DFT results

MnP-type FeAs [Pnma], +0.8% biaxial strain in the (001) plane by PBEsol -> largest single-site spin moment (m_max) 0.953 μ_B, strain energy 1.501 meV atom⁻¹, average in-plane stress (tensile positive) 2.382 GPa [lab value: unstrained FeAs (MnP type, Pnma): ordered moment 0.5 μB (for Fe, double-helical spin order)]
cadmium metagermanate (CdGeO3) [R-3c] by PBEsol -> V/N 10.4 Å³ per atom [lab value: CdGeO3 (C2/c): volume 12.98 Å³/atom (diffraction)]
Mn-Fe-Pt-Ni compound MnFe2PtNi8 [Pmmm] by r2SCAN -> calculated band gap Eg 0.00 eV
lithium zinc thiophosphate (LiZnPS4) [I-4], under an applied pressure of 2 GPa by r2SCAN -> lowest ω_opt(Γ) (< 0 if imaginary) 89.04 cm^-1, average ε∞ 4.694, directionally averaged long-wavelength refractive index 2.167, optical birefringence (extraordinary minus ordinary) 0.004
iron niobium sulfide (FeNbS4) [P2/m], under an applied pressure of 3 GPa by rev-vdW-DF2 -> DOS within ~0.2 eV of EF 0.608 states/eV per atom, degree of spin polarisation around EF -27.02 %, largest single-site spin moment (m_max) 0.737 μ_B
Ga5P4As [R3m] by LDA -> ΔHf -0.39 eV atom⁻¹
brookite titania [Pbca], under uniaxial strain of -3% in the [001] direction by GFN1-xTB (tight binding) -> V/N 9.5 Å³ per atom [lab value: unstrained TiO2 (Pbca): volume 10.72 Å³/atom (diffraction)]
wurtzite CuCl [P63mc], -2% uniaxial strain along [11-20] by PBE -> V/N 19.9 Å³ per atom [lab value: unstrained CuCl (P63mc): volume 21.25 Å³/atom (diffraction)]
InGaO3 [P63/mmc] by WC -> calculated Eg^dir 1.433 eV [lab value: InGaO3 (β-Ga2O3 type, C2/m): band gap 3.3 eV (approximate)]
PbCdSe2 [R-3m] by LDA -> lowest ω_opt(Γ) (< 0 if imaginary) 69.47 cm^-1
Ni-Cu-Ag compound Ni2CuAg [Amm2] by PBE (remark: doubtful: it includes the strain energy of another functional's geometry) -> ΔHf 0.24 eV atom⁻¹
calcium zinc manganese oxide (CaZnMnO4) [I4mm] by SevenNet-l3i5 (machine-learned potential) -> V/N 11.5 Å³ per atom
Ni-Zn-Sn compound NiZnSn2 [P-3m1], -2% (0001) biaxial strain by PBEsol (remark: doubtful) -> strain energy 8.788 meV atom⁻¹
barium zirconium titanium oxide (Ba2ZrTiO6) [Fm-3m], +2% (001) biaxial strain by PBEsol -> calculated Eg^dir 2.237 eV
ordered Cd0.25Zn0.75Te [P3m1], -1.2% (0001) biaxial strain by bond-order (force field) -> V/N 28.5 Å³ per atom
manganese iron fluoride (MnFeF4) [P-4m2] by PBE+U -> ΔHf -2.72 eV atom⁻¹
S3Sb4SeTe2, 2D form, uniaxial Δa/a0 = +2%, with a the shortest lattice vector by SCAN (remark: doubtful) -> ionization potential (IP) 5.38 eV
cobalt blue (CoAl2O4), under uniaxial strain of -3.6% in the [110] direction by LDA -> largest single-site spin moment (m_max) 2.424 μ_B, strain energy 10.35 meV atom⁻¹, uniaxial normal stress (compression negative) -9.846 GPa [lab value: unstrained CoAl2O4 (spinel, Fd-3m): ordered moment 1.9 μB (for Co, collinear, along [001])]
F6GeNaTl [F-43m] by GW (G0W0@PBEsol) -> calculated band gap Eg 8.69 eV
rock-salt zinc(II) oxide [Fm-3m] by r²SCAN+rVV10 -> V/N 9.7 Å³ per atom [lab value: ZnO (P63mc): volume 11.90 Å³/atom (293 K, diffraction)]
strontium fluoride (SrF2) [Pnma] by PBEsol -> harmonic average of the effective mass of holes over crystal directions 2.040 m_0
neodymium rhodium arsenide (NdRh2As2) [P4/nmm] by MACE-MPA-0 (machine-learned potential) -> V/N 18.5 Å³ per atom
hafnium tin selenide (Hf2SnSe6) [P-3m1] by PET-OMat-S (machine-learned potential) (remark: doubtful: it includes the strain energy of another functional's geometry) -> ΔHf -1.00 eV atom⁻¹
tungsten tin telluride (WSnTe4), 2D form by revPBE -> DOS within ~0.2 eV of EF 0.575 states/eV per atom
zirconium diselenide (ZrSe2), 2D form by HSE06 -> calculated Eg^dir 1.875 eV
ScYAl2O6 [R32] by MACE-MPA-0 (machine-learned potential) (remark: without LO-TO splitting) -> highest-frequency Γ mode without LO–TO splitting 749 cm^-1
strontium niobium sulfide (SrNb3S6) [R3m] by MACE-MPA-0 (machine-learned potential) -> stiffness matrix element C11 160.5 GPa, stiffness matrix element C12 68.16 GPa, stiffness matrix element C13 33.88 GPa, stiffness matrix element C33 162.8 GPa, stiffness matrix element C44 -12.78 GPa
V3Ru2Rh3 [Pbam] by PBE -> V/N 13.8 Å³ per atom
ThCr2Si2-type KNi2Se2 by PET-MAD-S 1.6 (machine-learned potential) -> V/N 20.0 Å³ per atom [lab value: volume 20.49 Å³/atom (diffraction)]
HfSi2N3 [I4/mmm] by MACE-MPA-0 (machine-learned potential) -> ΔHf -0.42 eV atom⁻¹
WS2, sheet, +4% biaxial strain in its plane by r2SCAN -> ionization potential (IP) 5.65 eV
InAlO3 [R3c], +4.5% biaxial strain in the (0001) plane, other dimensions held by PBE -> avg. NN distance rNN 2.008 Å, shortest bond length from O to its first coordination sphere 1.960 Å, d_max from O to its first coordination shell 2.327 Å